formula  space group  method  result  lab value
Ba2ZnO2Cl2  Cmce, no. 64  HSE06 hybrid DFT  calculated lowest direct bandgap 4.50 eV; calculated band gap in the presence of spin-orbit coupling 4.49 eV  -
sodium lithium tin nitride Na2LiSn3N3  Cmc2_1, no. 36  HSE06 hybrid DFT  calculated lowest direct bandgap 1.90 eV  -
cobalt scandium oxide CoScO3  Ibca, no. 73  HSE06 hybrid DFT  calculated lowest direct bandgap 2.67 eV  -
ZnGaGeAs3  C222_1, no. 20  r2SCAN+rVV10  calculated lowest direct bandgap 0.70 eV  -
CdSnO3  Pnma  HSE06 hybrid DFT  calculated lowest direct bandgap 2.57 eV  optical gap 3.0 eV (at an unstated temperature)
strontium oxide SrO2  P2/c, no. 13  r2SCAN+U+rVV10  calculated lowest direct bandgap 3.93 eV  -
BaVO3  Pm-3m  HSE06 hybrid DFT  calculated lowest direct bandgap 1.81 eV  -
calcium tin oxide CaSn3O7  P-1, no. 2  r2SCAN meta-GGA  calculated lowest direct bandgap 2.15 eV  -
SiSe  Cmcm, no. 63  HSE06 hybrid DFT  calculated lowest direct bandgap 1.12 eV; calculated band gap in the presence of spin-orbit coupling 1.11 eV  -
Bi4W2TeO15  C2/c  r2SCANh  calculated lowest direct bandgap 3.24 eV; theoretical density 8.94 g cm⁻³; formation energy ΔEcp relative to the most competing phases 3 meV/atom  -
scandium sulfide ScS2  C2/m, no. 12  r2SCAN meta-GGA  calculated lowest direct bandgap 1.95 eV  -
iron tantalum oxide FeTaO4  I4_1md, no. 109  HSE06 hybrid DFT  calculated lowest direct bandgap 3.63 eV; theoretical density 7.51 g cm⁻³; formation energy ΔEcp relative to the most competing phases 30 meV/atom  -
MgIn10Se10S6  R-3m, no. 166  HSE06 hybrid DFT  calculated lowest direct bandgap 0.99 eV  -
TaSi4N7  F-43m  HSE06 hybrid DFT  calculated lowest direct bandgap 3.03 eV; calculated band gap in the presence of spin-orbit coupling 2.93 eV; theoretical density 4.81 g cm⁻³; formation energy ΔEcp relative to the most competing phases 191 meV/atom  -
Ge7As5  Pbam, no. 55  HSE06 hybrid DFT  calculated lowest direct bandgap 1.88 eV; calculated band gap in the presence of spin-orbit coupling 1.73 eV  -
calcium palladium tin oxide CaPdSn2O6  Cmmm, no. 65  HSE06 hybrid DFT  calculated lowest direct bandgap 2.94 eV  -